DFT results

r²SCAN run on fluorite-type TiH2, +2.4% [111] uniaxial strain, lateral dimensions fixed finished: mean density of states in a window of roughly ±0.2 eV centred on E_F = 0.519 states/eV per atom, average band velocity magnitude at E_F = 1.902 10⁵ m/s, E(ε) − E(0) = 0.642 meV per atom, σ_uniaxial (tensile > 0) = 2.491 GPa
GGA-PBE run on TaNbO5 [Pmn2_1, no. 31], +1.5% uniaxial deformation along [001] finished: theoretical minimum vertical band gap = 2.715 eV
bond-order (force field) run on Cd5Se2Te3 [R3m, no. 160], sheared by +3.38% between the [1-100] and [11-20] axes finished: E(ε) − E(0) = 1.961 meV per atom, shear stress component = 0.592 GPa
GGA-PBEsol run on InGaNSb [R3m, no. 160] finished: formation energy = 0.10 eV/atom
r²SCAN run on tetragonal GeO2, biaxial ε_∥ = +1.5%, (001) plane finished: theoretical minimum vertical band gap = 2.256 eV [experiment: unstrained GeO2 (rutile, P42/mnm): band gap 4.68 eV]
MACE-MPA-0 (machine-learned potential) run on Au [Fm-3m], at 2.5 GPa finished: V/N = 17.8 Å³ per atom [experiment: Au (Fm-3m) at ambient pressure: volume 16.88 Å³/atom (293 K, diffraction)]
GGA-PBEsol run on Mg4GeSiO8 [P3m1, no. 156], -1.6% uniaxial deformation along [0001] finished: theoretical minimum vertical band gap = 4.006 eV
GGA-PBEsol run on CdSnO3 [R32, no. 155], biaxial ε_∥ = -3%, (0001) plane (remark: without LO-TO splitting) finished: maximum zone-center phonon frequency (no LO-TO splitting) = 643 cm-1
GGA-PBEsol run on HfMoNbN3 [Imm2, no. 44], 16 GPa finished: mean density of states in a window of roughly ±0.2 eV centred on E_F = 0.385 states/eV per atom
GGA-PBEsol run on Cu2SnO4 [Fd-3m, no. 227] finished: net magnetization = 0.29 μB/atom
r²SCAN run on ZrTa5C6 [P-3m1] finished: V/N = 11.4 Å³ per atom
PET-OMat-S (machine-learned potential) run on WMoO6 [P4cc], -0.75% biaxial strain in the (001) plane finished: V/N = 13.9 Å³ per atom
vdW-DF2 run on NiAg [R-3m, no. 166] finished: formation energy = 0.29 eV/atom
GGA-PBEsol run on Cd2HgZnS4 [P3m1, no. 156], ordering with P3m1 symmetry, 40% of pairs unlike finished: a = 4.040 Å, unit-cell parameter c = 13.31 Å, mass density = 5.463 g cm⁻³, mean NN distance = 2.450 Å
PBE+D3(BJ) run on 1T-HfS2 finished: V/N = 21.5 Å³ per atom
PBE+U run on Ba3PtVO6 [R-3c] finished: maximum local spin moment = 2.580 μB
HSE06@PBE run on Sn3GeTe4, nanosheet (remark: doubtful) finished: ionization potential (IP) = 4.31 eV
SevenNet-0 (machine-learned potential) run on K3NbO8 [I-42m, no. 121] finished: V/N = 16.3 Å³ per atom
r²SCAN run on Ag2CuNi [P4/mmm, no. 123], 16 GPa finished: mean density of states in a window of roughly ±0.2 eV centred on E_F = 0.469 states/eV per atom
GGA-PBE run on Mn2SO4 [P2/c, no. 13], cell parameters taken from Zn2SO4 finished: maximum local spin moment = 3.932 μB
r²SCAN run on InBP2 [P-4m2, no. 115], (001) plane strained biaxially by +4.5%, remaining dimensions unchanged finished: E(ε) − E(0) = 44.75 meV per atom, avg. in-plane stress (+ = tension) = 8.247 GPa
GGA-PBEsol run on Ru7Co [P4/mmm, no. 123], +0.8% uniaxial deformation along [001] finished: theoretical E_g = 0.00 eV
CHGNet 0.3.0 (machine-learned potential) run on SrCaMn2O6 [P4/mmm] (remark: not the ground state) finished: V/N = 11.3 Å³ per atom
SevenNet-l3i5 (machine-learned potential) run on rock-salt ZrN [Fm-3m], +1.5% biaxial strain in the (110) plane (remark: without LO-TO splitting) finished: maximum zone-center phonon frequency (no LO-TO splitting) = 442 cm-1